Q: What does r2SCAN+U give for K2Cr3SbO8 (P21/c)?
A: The calculated band gap is 2.5 eV.

Task: estimate the DD-r2SCANH with spin-orbit coupling result for NaLaS2 (P63/mmc).
Answer: calculated band gap 3.8 eV

Task: estimate the r²SCAN result for OsIrB2 (Pmm2).
Answer: calculated band gap 0.0 eV

Task: estimate the HSE06 result for AlAsO4 (aluminium arsenate) (Cmcm).
Answer: calculated band gap 5.1 eV

Task: estimate the HSE06 result for K2NiF5 (P4/mmm).
Answer: calculated band gap 3.5 eV

Task: estimate the HSE06 result for AgTe2I (C2).
Answer: calculated band gap 1.4 eV

Q: What does HSE06 give for CaCu2S2 (P-3m1)?
A: The calculated band gap is 2.5 eV.

Q: What does HSE06 give for BiHgO2I (Pbcn)?
A: The calculated band gap is 2.2 eV.

Q: What does r²SCAN give for Li2AgCuF6 (R-3)?
A: The calculated band gap is 0.6 eV.

Q: What does HSE06 give for Li3AsSe4 (Pmn21)?
A: The calculated band gap is 2.4 eV.

Task: estimate the HSE06 result for Ba3TiO5 (I4/mcm).
Answer: calculated band gap 4.2 eV

Q: What does r2SCAN+rVV10 give for SiTe2 (silicon ditelluride) (C222)?
A: The calculated band gap is 0.8 eV.

Task: estimate the PBE result for LiOs2P2 (I4/mmm).
Answer: calculated band gap 0.0 eV

Q: What does r²SCAN give for Cs2RbPbF6 (Fm-3m)?
A: The calculated band gap is 0.6 eV.

Q: What does HSE06 give for VSeS (P63mc)?
A: The calculated band gap is 0.6 eV.

Q: What does HSE06 give for CdSiAsP (I212121)?
A: The calculated band gap is 1.9 eV.

Q: What does r2SCAN+rVV10 give for AgI2 (P-3m1)?
A: The calculated band gap is 0.0 eV.

Q: What does r²SCAN give for LaAu2Sn (R-3m) (nonmagnetic calculation)?
A: The calculated band gap is 0.0 eV.

Task: estimate the DD-r2SCANH with spin-orbit coupling result for elpasolite Rb2NaYF6 (Fm-3m).
Answer: calculated band gap 12.5 eV

Task: estimate the r²SCAN result for RbMg2AlSe4 (I-42m).
Answer: calculated band gap 2.4 eV

Task: estimate the r2SCAN+rVV10 result for Tl2TeBr6 (P4/mnc).
Answer: calculated band gap 2.2 eV
Experimentally, it has an optical gap of 2.06 eV (optical).

Task: estimate the HSE06 result for Tl2Hg3Se4 (C222).
Answer: calculated band gap 1.2 eV
In experiments on Tl2Hg3Se4 (C2/c), the optical gap is 1.57 eV (at an unstated temperature).

Task: estimate the r2SCAN+U result for TiVO4 (Pc).
Answer: calculated band gap 1.3 eV

Task: estimate the HSE06 result for LiSbO3 (lithium antimonate) (R3c).
Answer: calculated band gap 3.9 eV